At the r2SCAN meta-GGA level, rhombohedral GaIn₇P₅Sb₃ in R3m, No. 160 shows a lattice parameter along the a axis of 4.306 angstrom, a unit-cell parameter c of 84.75 angstrom, a ρ of 5.101 g/cm3, a mean distance to the closest neighbouring atom of 2.572 angstrom, a distance from gallium to the closest atom in its first coordination shell of 2.365 angstrom and a d_max from Ga to its first coordination shell of 2.645 angstrom.
According to r2SCAN+D3(BJ), trigonal hafnium niobium platinum sulfide (HfNbPtS₆) in P3m1, No. 156 (-4.5% biaxial strain in the (0001) plane) has a lattice parameter along the a axis of 3.355 angstrom, a unit-cell parameter c of 17.49 angstrom, a ρ of 6.415 g/cm3, a mean distance to the closest neighbouring atom of 2.434 angstrom, a distance from niobium to the closest atom in its first coordination shell of 2.468 angstrom and a d_max from Nb to its first coordination shell of 2.468 angstrom.
At the HSE06 hybrid DFT level, Ca2ScAgS4 in P2/m (+1.2% uniaxial strain along [100]) shows a lattice parameter along the a axis of 6.756 angstrom, a b-axis lattice constant of 3.910 angstrom, a unit-cell parameter c of 6.825 angstrom, a ρ of 3.530 g/cm3, a mean distance to the closest neighbouring atom of 2.696 angstrom and a distance from calcium to the closest atom in its first coordination shell of 2.754 angstrom.
At the r2SCAN meta-GGA level, Sc2GeO2 in I4/mmm shows a lattice parameter along the a axis of 3.543 angstrom, a unit-cell parameter c of 12.68 angstrom, a ρ of 4.060 g/cm3 and a mean distance to the closest neighbouring atom of 2.302 angstrom.
According to r2SCAN meta-GGA, Mg2PSb3 in Cmc21 has a lattice parameter along the a axis of 13.56 angstrom, a b-axis lattice constant of 7.679 angstrom, a unit-cell parameter c of 7.191 angstrom, a ρ of 3.945 g/cm3 and a mean distance to the closest neighbouring atom of 2.622 angstrom.
At the r2SCAN meta-GGA level, monoclinic calcium scandium sulfide (Ca₂Sc₃S₆) in C2/m, No. 12 shows a lattice parameter along the a axis of 6.497 angstrom, a b-axis lattice constant of 11.25 angstrom, a unit-cell parameter c of 6.810 angstrom, a ρ of 2.867 g/cm3, a mean distance to the closest neighbouring atom of 2.639 angstrom and a lattice angle β of the conventional cell of 108.5 degrees.
At the r2SCAN meta-GGA level, orthorhombic lanthanum gold germanide (La₄Au₃Ge) in Pmm2, No. 25 shows a lattice parameter along the a axis of 4.188 angstrom, a b-axis lattice constant of 4.656 angstrom, a unit-cell parameter c of 11.42 angstrom, a ρ of 9.091 g/cm3 and a mean distance to the closest neighbouring atom of 3.105 angstrom.
According to DFT (PBEsol), Co3Al4 in I4/mmm (-0.75% biaxial strain in the (001) plane) has a lattice parameter along the a axis of 2.969 angstrom, a unit-cell parameter c of 19.47 angstrom, a ρ of 5.510 g/cm3, a mean distance to the closest neighbouring atom of 2.411 angstrom, a distance from cobalt to the closest atom in its first coordination shell of 2.362 angstrom and a d_max from Co to its first coordination shell of 2.969 angstrom.
According to HSE06 hybrid DFT, trigonal indium aluminum tungsten oxide (InAlW₂O₈) in P3̄m1, No. 164 has a lattice parameter along the a axis of 5.590 angstrom, a unit-cell parameter c of 7.528 angstrom, a ρ of 5.197 g/cm3 and a mean distance to the closest neighbouring atom of 1.886 angstrom.
According to r2SCAN meta-GGA, rhombohedral Zn₃Be₂Se₃Te₂ in R3m, No. 160 (at 1 GPa) has a lattice parameter along the a axis of 3.986 angstrom, a unit-cell parameter c of 48.83 angstrom, a ρ of 5.238 g/cm3, a mean distance to the closest neighbouring atom of 2.365 angstrom and an avg. NN distance at the Be site (4 neighbors) of 2.364 angstrom.
According to r2SCAN meta-GGA, AlGaO3 in C2/c (+0.8% biaxial strain in the (001) plane) has a lattice parameter along the a axis of 9.423 angstrom, a b-axis lattice constant of 8.546 angstrom, a unit-cell parameter c of 4.982 angstrom, a ρ of 4.848 g/cm3, a mean distance to the closest neighbouring atom of 1.851 angstrom and a distance from gallium to the closest atom in its first coordination shell of 1.820 angstrom.
At the r2SCAN+rVV10 level, monoclinic rhenium molybdenum telluride (Re₂MoTe₆) in C2/m, No. 12 (at 6 GPa) shows a lattice parameter along the a axis of 16.69 angstrom, a b-axis lattice constant of 3.353 angstrom, a unit-cell parameter c of 7.787 angstrom, a ρ of 10.10 g/cm3, a mean distance to the closest neighbouring atom of 2.641 angstrom and a distance from molybdenum to the closest atom in its first coordination shell of 2.719 angstrom.
According to HSE06 hybrid DFT, tetragonal SnSrO₃ (at 6 GPa) has a lattice parameter along the a axis of 5.602 angstrom, a unit-cell parameter c of 8.142 angstrom, a ρ of 6.611 g/cm3, a mean distance to the closest neighbouring atom of 2.135 angstrom, a distance from strontium to the closest atom in its first coordination shell of 2.560 angstrom and a d_max from Sr to its first coordination shell of 2.801 angstrom. In experiments on SnSrO3 (orthorhombic, Pnma) at ambient pressure, the density is 6.56 g/cm³ (powder, X-ray density).
At the HSE06 hybrid DFT level, rhombohedral Ga₄B₃As₇ in R3m, No. 160 shows a lattice parameter along the a axis of 3.737 angstrom, a unit-cell parameter c of 65.10 angstrom, a ρ of 5.288 g/cm3, a mean distance to the closest neighbouring atom of 2.211 angstrom, a distance from arsenic to the closest atom in its first coordination shell of 2.067 angstrom and a d_max from As to its first coordination shell of 2.447 angstrom.
According to r2SCAN meta-GGA, rhombohedral magnesium iridium oxide (Mg₃IrO₆) in R3̄, No. 148 (+2% biaxial strain in the (0001) plane) has a lattice parameter along the a axis of 8.749 angstrom, a unit-cell parameter c of 9.930 angstrom, a ρ of 5.466 g/cm3, a mean distance to the closest neighbouring atom of 1.961 angstrom, a distance from magnesium to the closest atom in its first coordination shell of 2.006 angstrom and a d_max from Mg to its first coordination shell of 2.217 angstrom.
At the r2SCAN meta-GGA level, orthorhombic intermetallic CdGa₃ in Cmmm, No. 65 (+2% uniaxial strain along [010]) shows a lattice parameter along the a axis of 6.186 angstrom, a b-axis lattice constant of 8.474 angstrom, a unit-cell parameter c of 2.914 angstrom, a ρ of 6.991 g/cm3, a mean distance to the closest neighbouring atom of 2.914 angstrom and a distance from gallium to the closest atom in its first coordination shell of 2.914 angstrom.
At the r2SCAN meta-GGA level, triclinic cobalt nickel vanadium selenide (CoNiV₄Se₈) in P1̄, No. 2 shows a lattice parameter along the a axis of 6.639 angstrom, a b-axis lattice constant of 6.776 angstrom, a unit-cell parameter c of 6.786 angstrom, a ρ of 6.646 g/cm3, a mean distance to the closest neighbouring atom of 2.425 angstrom and a distance from nickel to the closest atom in its first coordination shell of 2.447 angstrom.
According to r2SCAN meta-GGA, tetragonal intermetallic TaIr₈ in I4/mmm, No. 139 has a lattice parameter along the a axis of 8.232 angstrom, a unit-cell parameter c of 3.880 angstrom, a ρ of 21.71 g/cm3 and a mean distance to the closest neighbouring atom of 2.726 angstrom.
At the r2SCAN meta-GGA level, B2 TiNi shows a lattice parameter along the a axis of 2.989 angstrom, a ρ of 6.625 g/cm3, a mean distance to the closest neighbouring atom of 2.589 angstrom, a distance from titanium to the closest atom in its first coordination shell of 2.589 angstrom and a d_max from Ti to its first coordination shell of 2.589 angstrom. As measured, TiNi (Pm-3m) has a = 3.01 Å (B2, approximate value, 50 at.% Ni) and a density of 6.45 g/cm³ (austenite).
According to r2SCAN meta-GGA, monoclinic V₃Si₄Ge₂ in C2, No. 5 has a lattice parameter along the a axis of 4.613 angstrom, a b-axis lattice constant of 8.000 angstrom, a unit-cell parameter c of 6.404 angstrom, a ρ of 5.768 g/cm3, a mean distance to the closest neighbouring atom of 2.493 angstrom and a lattice angle β of the conventional cell of 90.03 degrees.
According to DFT (PBEsol), Fe2Pt2PdNi2 in C2/m has a lattice parameter along the a axis of 8.188 angstrom, a b-axis lattice constant of 3.736 angstrom, a unit-cell parameter c of 5.911 angstrom, a ρ of 13.49 g/cm3, a mean distance to the closest neighbouring atom of 2.555 angstrom and a lattice angle β of the conventional cell of 98.91 degrees.
At the r2SCAN+rVV10 level, PbAs in C2/m shows a lattice parameter along the a axis of 16.55 angstrom, a b-axis lattice constant of 4.304 angstrom, a unit-cell parameter c of 10.23 angstrom, a ρ of 7.810 g/cm3, a mean distance to the closest neighbouring atom of 2.623 angstrom and a lattice angle β of the conventional cell of 98.92 degrees.
According to r2SCAN meta-GGA, Zr6CuBi2 in P-62m has a lattice parameter along the a axis of 7.821 angstrom, a unit-cell parameter c of 3.813 angstrom, a ρ of 8.457 g/cm3 and a mean distance to the closest neighbouring atom of 2.882 angstrom.
At the DFT (PBEsol) level, tetragonal RuCeAsO in P4/nmm, No. 129 shows a lattice parameter along the a axis of 4.056 angstrom, a unit-cell parameter c of 7.912 angstrom, a ρ of 8.472 g/cm3 and a mean distance to the closest neighbouring atom of 2.371 angstrom. Experiment gives it a = 4.096 Å.